- monoclinic ordered NiGe0.375Si0.625 [Pm], under biaxial strain of -1.5% in the (001) plane: PET-OMat-S (machine-learned potential) E_strain 4.045 meV/atom, average in-plane normal stress (+ tensile, − compressive) -3.456 GPa
- AlI2Pd5, 2D sheet, uniaxial ΔL/L0 = -0.75% along the in-plane direction orthogonal to a shortest lattice vector: PBEsol electronic density of states near the Fermi level (within about 0.2 eV) 0.379 states/eV per atom, E_strain 0.296 meV/atom, 2D uniaxial stress σ (positive in tension) -0.599 N/m
- zinc-blende SiGe [F-43m]: r2SCAN theoretical density 3.926 g/cm3, nearest-neighbor distance averaged over all atoms 2.401 Å, lattice parameter a 5.544 Å, mean bond length between the Si site and its 4 nearest neighbours 2.401 Å
- In2ZnGe [Cmcm]: PBE (remark: doubtful) cell length b 6.646 Å, mean bond length between the In site and its 13 nearest neighbours 3.362 Å
- CuAlTe2 (copper aluminum ditelluride), 2D sheet, uniaxial ΔL/L0 = +6% along the in-plane direction orthogonal to a shortest lattice vector: PBEsol E_vac − E_CBM 4.04 eV
- hexagonal ordered TiSi0.5Ge0.5 [P-6m2], under biaxial strain of -2.4% in the (0001) plane: PBEsol ⟨vF⟩ 2.667 10⁵ m/s, E_strain 5.564 meV/atom, average in-plane normal stress (+ tensile, − compressive) -1.600 GPa
- cubic InN (indium nitride) [F-43m], uniaxial strain ε = +3% along [110]: MS2 average volume per atom 15.7 Å3/atom [experiment: unstrained InN (P63mc): volume = 15.39 Å³/atom (diffraction)]
- orthorhombic Al3AsB4N8 [Pmm2]: MACE-MPA-0 (machine-learned potential) (remark: doubtful: it includes the strain energy of another functional's geometry) formation energy -0.46 eV per atom
- rhombohedral ordered K1.5Li1.5P0.5As0.5 [R3m], under biaxial strain of +1.6% in the (0001) plane: PBEsol E_strain 1.162 meV/atom, average in-plane normal stress (+ tensile, − compressive) 0.497 GPa
- AlSe2TaTe2, 2D sheet, uniaxial ε = -3% along the shortest lattice translation: SevenNet-l3i5 (machine-learned potential) E_strain 4.068 meV/atom, 2D uniaxial stress σ (positive in tension) -1.097 N/m
- orthorhombic O6Pb2SnZr [Amm2]: LDA effective mass of electrons 0.46 m_0
- hexagonal close-packed ruthenium, +1% (0001) biaxial strain, out-of-plane dimension fixed: GFN1-xTB (tight binding) (remark: without LO-TO splitting) highest phonon wavenumber at q = 0 (without LO–TO splitting) 192 cm⁻¹
- Sb2SeTe2, 2D sheet, ε_biax = +4.8% in plane: PBE VBM depth below vacuum 5.30 eV
- Cs2SbCl6 [I41/amd], -3% biaxial strain in the (100) plane: PBEsol computed bandgap energy 0.00 eV
- trigonal Cu2O4SnZn [P-3m1], 8 GPa: LDA (remark: doubtful) total magnetic moment per atom 0.06 μB per atom
- hexagonal Li3P [P63/mmc], +1% biaxial strain in the (11-20) plane, other dimensions held: MACE-MPA-0+D3(BJ) (machine-learned potential) E_strain 0.986 meV/atom, average in-plane normal stress (+ tensile, − compressive) 1.122 GPa